formula  symmetry  system  functional  volume [Å³ per atom]  experimental value
Sr2Hg4TlIn  R-3m  -2.4% uniaxial strain along [0001]  GGA-PBE  28.5  -
tetragonal Na₃In  I4/mmm, tetragonal  at 2 GPa  GGA-PBE  26.9  -
fct iron platinum  -  -  SCAN  13.5  volume 13.80 Å³/atom (diffraction)
rhombohedral Cd₂Zn₃S₄Se  R3m, rhombohedral  -  GGA-PBE  23.2  -
trigonal PdPtTe₂  P-3m1, trigonal  +2.4% uniaxial strain along [1-100]  PET-OMAD-S (machine-learned potential)  21.5  -
zinc-blende gallium arsenide  F-43m, cubic  +0.75% biaxial strain in the (001) plane  RPBE  24.9  unstrained GaAs (F-43m): volume 22.59 Å³/atom (diffraction)
rock-salt titanium carbide  Fm-3m, cubic  +2% uniaxial strain along [001]  MEAM (force field)  10.9  unstrained TiC (Fm-3m): volume 10.13 Å³/atom (diffraction)
orthorhombic LiC  Immm, orthorhombic  -2.25% biaxial strain in the (100) plane  GGA-PBEsol  11.0  unstrained LiC (Immm): volume 11.99 Å³/atom (diffraction)
tetragonal CuMnNiF₆  P4₂nm, tetragonal  -  PBE+U  12.2  -
Li2TeO4  Cmcm  -  MACE-MPA-0 (machine-learned potential)  12.3  Li2TeO4 (P4122): volume 10.82 Å³/atom (diffraction)
cubic YPb₃  Pm-3m, cubic  -  vdW-DF-cx  28.4  volume 28.05 Å³/atom (diffraction)
B33 ZrNi  Cmcm  -2.4% biaxial strain in the (001) plane  PET-OMAD-S (machine-learned potential)  15.8  unstrained ZrNi (Cmcm): volume 16.65 Å³/atom (diffraction)
hexagonal lanthanum lutetium oxide  P6₃/mmc, hexagonal  at 4 GPa  PBEsol+D3  15.3  -
ZnTiBi2  P3m1  +1.2% biaxial strain in the (0001) plane  GGA-PBE  30.9  -
tetragonal Zr₂PtNiGe₂  P-4m2, tetragonal  -  r²SCAN  18.2  -
rhombohedral Ag₅F₃Cl₂  R-3m, rhombohedral  at 3 GPa  r²SCAN  15.7  -
Ti3Nb3Al2C4  P-3m1  +1.5% biaxial strain in the (10-10) plane  SevenNet-l3i5 (machine-learned potential)  13.5  -
tetragonal Cr₂SSe  P4mm, tetragonal  -  DFT-LDA  16.7  -
monoclinic SnSi₂  Cm, monoclinic  -  GGA-PBEsol  24.3  -
YBaCuRuO5  P4mm  -  MACE-MPA-0 (machine-learned potential)  13.4  -
GaAl3P4  Cm  -  GFN1-xTB (tight binding)  21.7  -
tetragonal Ca₂In₃As₃  P4mm, tetragonal  -1% uniaxial strain along [110]  GGA-PBEsol  23.0  -
ilmenite-type magnesium metastannate  R-3, rhombohedral  -  SevenNet-0+D3(BJ) (machine-learned potential)  11.5  -
alpha-pentatantalum trisilicide  -  +0.8% biaxial strain in the (001) plane  PET-OMat-S (machine-learned potential)  16.2  unstrained Ta5Si3 (I4/mcm): volume 15.44 Å³/atom (diffraction)